formula  space group  system  expt.  functional  volume [Å³ per atom]
uranium diarsenide (UAs2)  Pnma  +1.2% equibiaxial strain in (100)  unstrained UAs2 (P4/nmm): volume = 21.15 Å³/atom (diffraction)  DFT-PBEsol  20.8
Ruddlesden-Popper Ba2ZrO4  I4/mmm  -  volume = 17.16 Å³/atom (diffraction)  PET-OMAD-S (machine-learned potential)  16.6
Zn3S2Se  P63mc  at a pressure of 8 GPa  -  SevenNet-l3i5 (machine-learned potential)  19.4
A15 V3Ge  -  -  volume = 13.55 Å³/atom (diffraction)  DFT-PBEsol  13.0
CuGaTeS  Cc  -1% equibiaxial strain in (001)  -  DFT-PBEsol  22.0
Hf3Fe4Al  R-3m  -  -  DFT-PBEsol  13.9
germania (GeO2)  P63/mmc  -  GeO2 (P42/mnm): volume = 9.20 Å³/atom (diffraction)  MACE-MPA-0+D3(BJ) (machine-learned potential)  21.2
AgFe2SbTe4  Aem2  -  -  SevenNet-0 (machine-learned potential)  31.3